Simulation summary

At the r2SCAN level, LiBaMnAs2 (I-4m2, tetragonal) shows a net magnetization of 0.8 μB/atom.
At the r2SCAN level, Ba2Ti2Fe2As4O (I4/mmm) shows a net magnetization of 0.0 μB/atom.
At the r2SCAN level, AgNS2O4F2 (C2, monoclinic) shows a net magnetization of 0.0 μB/atom.
At the PBE level, DyRh2Be2 (P-3m1, trigonal) (remark: 4f moments left out) shows a net magnetization of 0.0 μB/atom.
According to r2SCAN, TiRu3Sn2 (P-3m1, trigonal) has a net magnetization of 0.0 μB/atom.
At the r²SCAN+rVV10 level, LiFeScS3 (R3c) shows a net magnetization of 0.0 μB/atom.
At the r2SCAN level, Mg3PtO5 (C2/m, monoclinic) shows a net magnetization of 0.0 μB/atom.
At the PBE level, ThCoAl (P-62m, hexagonal) shows a net magnetization of 0.0 μB/atom.
According to r²SCAN+U, CdNi2O5 (P-1) has a net magnetization of 0.0 μB/atom.
According to r²SCAN+rVV10, PaCl4F (P-1, triclinic) has a net magnetization of 0.0 μB/atom.
At the r2SCAN level, Li2TlFeO4 (I-42m, tetragonal) shows a net magnetization of 0.0 μB/atom.
According to r²SCAN+rVV10, P4O7 (P21/c) has a net magnetization of 0.0 μB/atom.
At the r²SCAN+rVV10 level, yttrium trihydroxide (Y(OH)3) (P21, monoclinic) shows a net magnetization of 0.0 μB/atom.
At the r²SCAN+U level, Cr2O3F (Cc, monoclinic) shows a net magnetization of 0.8 μB/atom.
According to HSE06, gallium monophosphide (GaP) has a net magnetization of 0.0 μB/atom.
According to r2SCAN, MgRuRhH5 (P4mm, tetragonal) has a net magnetization of 0.0 μB/atom.
At the r²SCAN0 level, Cs2CaCl4 (I4/mmm, tetragonal) shows a net magnetization of 0.0 μB/atom.
According to r²SCAN+rVV10, Ag3CuF6 (R-3) has a net magnetization of 0.0 μB/atom.
According to r2SCAN, PbTa2S3 (P-6m2) has a net magnetization of 0.0 μB/atom.
At the LDA level, Y3Co2Se2 (R-3m, rhombohedral) (remark: the magnetic order is undecided) shows a net magnetization of 0.1 μB/atom.
According to HSE06, AgIr(PO4)2 (P-1, triclinic) has a net magnetization of 0.0 μB/atom.
In experiments on Sr2CrOsO6 (R-3), the saturation moment per atom is 0.022 μB (polycrystal, 4.5 K, vibrating-sample magnetometry up to 35 T). At the r²SCANh level, Sr2CrOsO6 (P4/mcc, tetragonal) shows a net magnetization of 0.0 μB/atom.
At the r2SCAN level, Sc2MgSi2 (P4/mbm) shows a net magnetization of 0.0 μB/atom.
According to r2SCAN, RbKO (P-62m, hexagonal) has a net magnetization of 0.0 μB/atom.